| Crystal | Space group | System | Method | Remark | Result | experiment |
|---|---|---|---|---|---|---|
| Cd5MgS6 | P3m1 | - | GLLB-SC | - | calculated lowest direct band-gap energy E_dir 2.745 eV | - |
| zinc-blende MoN | - | - | rSCAN | - | DOS near EF (about ±0.2 eV) 0.993 states/eV per atom; average Fermi velocity 4.055 10⁵ m/s | - |
| α-B | R-3m | +1.5% uniaxial strain along [1-100] | DFT (LDA) | - | lowest zone-center optical phonon frequency (negative if imaginary) 497.2 cm⁻¹ | - |
| B6O | R-3m | -0.8% [1-100] uniaxial strain | DFT-PBEsol | - | cell length a 5.341 Å; lattice parameter c 12.27 Å; ρ_calc 2.645 g/cc; mean NN distance 1.571 Å; minimum first-shell coordination distance d_min of O 1.480 Å; maximum first-shell bond length around oxygen 1.485 Å | unstrained B6O (B4C type, R-3m): density = 2.65 g/cm³ (powder, calculated from cell for B12O2, X-ray density); unstrained B6O (R-3m): a = 5.367, c = 12.325 Å |
| Ga3PAs2 | Imm2 | - | GFN1-xTB (tight binding) | - | K0 60 GPa | - |
| beta-Si3N4 | - | under an applied pressure of 20 GPa | DFT-PBEsol | without LO-TO splitting | ω_max(Γ) 1128 cm⁻¹ | Si3N4 (P63/m) at ambient pressure: highest zone-centre phonon = 1047 cm⁻¹ (Raman) |
| ordered W0.25Mo0.75S0.25Se1.75 | - | freestanding sheet, -2% equibiaxial in-plane strain | WC | doubtful | E_vac − E_VBM 5.36 eV | - |
| rock-salt ZrC | - | - | DFT-r2SCAN | - | cell length a 4.711 Å; ρ_calc 6.557 g/cc; mean NN distance 2.356 Å; minimum nearest-neighbour distance for Zr 2.356 Å | a = 4.69 Å (face-centred cubic), density = 6.46 g/cm³ (fcc) |
| CdSiMoO6 | P312 | - | DFT-r2SCAN | - | formation energy per atom -2.17 eV per atom | - |
| RuSi | Pnma | - | DFT-PBE | - | formation energy per atom -0.55 eV per atom | RuSi (phase not stated): formation enthalpy = -84.5 kJ/mol, or -0.438 eV/atom (298 K) |
| W5B2Si | I4/mcm | - | SevenNet-l3i5 (machine-learned potential) | - | formation energy per atom -0.29 eV per atom | - |
| Ir4InLiO8 | F-43m | (001) in-plane biaxial strain of +2%, no out-of-plane cell relaxation | DFT-PBE | - | DOS near EF (about ±0.4 eV) 0.382 states/eV per atom; mean in-plane stress (negative in compression) 4.892 GPa | - |
| GaInO3 | R3c | (11-20) plane strained biaxially by -1.6% | PET-MAD-S 1.6 (machine-learned potential) | - | volume per atom 10.8 Å^3/atom | unstrained GaInO3 (P63/mmc): volume = 11.42 Å³/atom (diffraction) |
| SnZrSe4 | - | freestanding sheet, ΔL/L0 = +2% along the in-plane direction orthogonal to a shortest lattice vector, other dimensions clamped | optB88-vdW | - | work function φ 6.27 eV | - |
| AlTlO2 | Fd-3m | - | DFT-HSE06 | - | calculated VBM–CBM gap 3.46 eV | - |
| CoIr2NiSi4 | Pm | at 12 GPa | DFT-PBE | - | DOS near EF (about ±0.2 eV) 0.406 states/eV per atom | - |
| W3Ni2 | P4/mmm | - | SevenNet-0 (machine-learned potential) | - | formation energy per atom -0.02 eV per atom | - |
| Zr2NbTe6 | C2/m | - | PET-OMat-S (machine-learned potential) | - | volume per atom 30.8 Å^3/atom | - |
| 3C-GeC | - | (110) plane strained biaxially by -0.75% | DFT-PBEsol | - | average electron effective mass 0.32 mₑ | - |
| LiNbO3-type TiMnO3 | - | - | PBEsol+U | - | highest spin moment of any atom 4.103 Bohr magnetons | ordered moment = 3.9 μB (for Mn, at 2 K, by neutron diffraction) |
| SiGe | P21/m | -2% biaxial strain in the (001) plane | DFT-HSE06 | - | calculated lowest direct band-gap energy E_dir 0.762 eV | - |
| ZrGe | Fm-3m | - | optB86b-vdW | - | elastic stiffness coefficient c44 23.62 GPa; Poisson's ratio (Voigt–Reuss–Hill average) 0.314; longitudinal sound speed in the polycrystalline material 5.188 km s⁻¹; aggregate shear-wave velocity VS 2.703 km s⁻¹; Debye temperature (elastic) 329.7 K | - |
| TiTaN2 | Imm2 | - | DFT-PBEsol | doubtful: it includes the strain energy of another functional's geometry | formation energy per atom -1.48 eV per atom | - |
| Sr2HfSnO6 | I4/m | - | DFT-PBE | - | calculated VBM–CBM gap 4.53 eV | - |
| Cr2AlCuS6 | R3 | - | DFT-PBE | - | magnetic moment per atom 0.41 μ_B/atom | - |
| Al2ScLaO6 | R32 | - | DFT-r2SCAN | - | volume per atom 10.3 Å^3/atom | - |
| ordered Ga0.4Al0.6As | I-4m2 | under an applied pressure of 6 GPa | PW91 | - | harmonic mean of the directional hole effective masses 0.206 mₑ | - |
| Hg2AsI | R3m | (0001) plane strained biaxially by -0.8% | DFT-PBE | - | DOS near EF (about ±0.2 eV) 0.087 states/eV per atom; elastic strain energy 1.092 meV/atom; mean in-plane stress (negative in compression) -0.588 GPa | - |
| Ni2B | I4/mcm | - | DFT-r2SCAN | - | volume per atom 8.5 Å^3/atom | volume = 8.82 Å³/atom (diffraction) |
| CoAu2Cu3 | P2/m | +1% biaxial strain in the (001) plane, other dimensions held | DFT-PBE | doubtful | elastic strain energy 2.695 meV/atom | - |
| ordered Hf0.25Ti0.5Zr0.25O2 | Pmm2 | - | DFT-PBEsol | - | harmonic mean of the directional hole effective masses 1.786 mₑ | - |
| BaPCl | I4mm | at the lattice parameters of CaPCl | DFT-PBE | doubtful | DOS near EF (about ±0.2 eV) 0.120 states/eV per atom | - |